First-principles data

tetragonal Sc2CoIn8 (space group P4/mmm)
functional: hybrid DFT (HSE06)
computed band gap: 0.00 eV

HgSb2SeSCl2 (space group Cm), +2% biaxial strain in the (100) plane, other dimensions held
functional: DD-RSH-CAM
remark: doubtful: the step to a band edge, which was taken from another method's bands, may not hold here
computed band gap: 2.00 eV

Cr3Ge (space group Fm-3m), +1% biaxial strain in the (111) plane, other dimensions held
functional: hybrid DFT (HSE06)
computed band gap: 0.00 eV
measured: unstrained Cr3Ge (A15, Pm-3n): band gap 0 eV (a metal, no gap)

monoclinic GaSbO4 (space group C2/m), +2.25% shear strain between [010] and [001]
functional: HSE12
computed band gap: 3.73 eV

BaIn4Bi2 (space group C2/m)
functional: hybrid DFT (HSE06)
computed band gap: 0.00 eV

tetragonal Lu2Sc3Ga2N7 (space group I4mm)
functional: DFT (PBEsol)
computed band gap: 0.00 eV

α-AgGaO2
functional: SCAN0
computed band gap: 3.13 eV
measured: optical gap 2.4 eV (powder, optical onset)

Mn4GaZn (space group Cmmm), on the lattice of Mn4GaAl
functional: MGGAC
computed band gap: 0.00 eV

orthorhombic SrCd6ZnAg3 (space group Amm2), at 6 GPa
functional: r2SCAN+D3(BJ)-ATM
computed band gap: 0.00 eV

CdHgOTe (space group P-4), +0.75% biaxial strain in the (001) plane
functional: hybrid DFT (HSE06)
computed band gap: 0.00 eV

tetragonal Co4CuAl3 (space group P4mm)
functional: PBEsol+DMFT
computed band gap: 0.00 eV

cubic Mn4FeRu3Ni4Al4 (space group P-43m), on the lattice of Mn4FeRu3Ni4Ga4
functional: hybrid DFT (HSE06)
computed band gap: 0.00 eV

In4C3 (space group R-3m), +3% uniaxial strain along [11-20]
functional: DFT (PBEsol)
computed band gap: 0.00 eV

tetragonal Cu2In2O2SSe (space group P4mm)
functional: rev-vdW-DF2
computed band gap: 0.00 eV

tetragonal MgSb2O6 (space group P-42_1m), on the lattice of MgBi2O6
functional: DFT (r2SCAN)
computed band gap: 0.24 eV
measured: unstrained MgSb2O6 (P42/mnm): optical gap 4.05 eV (the middle of three measurements from 3.86 to 4.3 eV, at an unstated temperature)

monoclinic W2GePt3 (space group Cm)
functional: DFT (r2SCAN)
computed band gap: 0.00 eV

rhombohedral Cd2BiSbO6 (space group R-3)
functional: B3PW91
computed band gap: 3.75 eV

tetragonal scheelite BiVO4, -2% uniaxial strain along [001]
functional: hybrid DFT (HSE06)
computed band gap: 3.35 eV

RhTeCl (space group C2/m)
functional: GW (G0W0 from HSE06)
computed band gap: 1.77 eV
measured: band gap 0.7 eV (295 K, transmission EELS excitation onset)

trigonal ZrSn3S7Te (space group P3m1), +0.8% uniaxial strain along [1-100]
functional: hybrid DFT (HSE06)
computed band gap: 0.00 eV

AuZnInSe3 (space group Cm), P1 order with 57% unlike pairs
functional: r2SCAN0
computed band gap: 2.33 eV

alpha-CF4 (space group C2/c), at 2 GPa
functional: DD-r2SCANH
computed band gap: 17.33 eV

MgBi2O4 (space group C2/m), at 3 GPa
functional: r2SCAN0+SOC
computed band gap: 3.85 eV

tetragonal NbCoSe2 (space group P-4m2), +3.6% biaxial strain in the (001) plane, other dimensions held
functional: HSEsol
computed band gap: 0.00 eV

FeIrNiAl (space group Pmmm)
functional: PBEsol+DMFT
computed band gap: 0.00 eV

CsKTl2Se4 (space group I422), I422 order with 33% unlike pairs
functional: r2SCANh
computed band gap: 1.96 eV

Pb2AlNbO6 (space group Fm-3m), +1.2% uniaxial strain along [110]
functional: vdW-DF3-opt1
computed band gap: 2.50 eV

cubic MgAuSb (space group F-43m), +1% biaxial strain in the (001) plane
functional: hybrid DFT (HSE06)
computed band gap: 0.00 eV

tetragonal RbMgCuTe2 (space group I-4m2), +3% uniaxial strain along [110], other dimensions held
functional: DFT (r2SCAN)
computed band gap: 2.04 eV

monoclinic Ag2ZnSnSe2Te2 (space group C2)
functional: PBEsol+D3(BJ)
computed band gap: 0.00 eV

AgF, sheet
functional: rVV10
computed band gap: 0.00 eV

monoclinic ordered ZnAl1.5Ga0.5Te4 (space group C2)
functional: hybrid DFT (HSE06)
computed band gap: 2.19 eV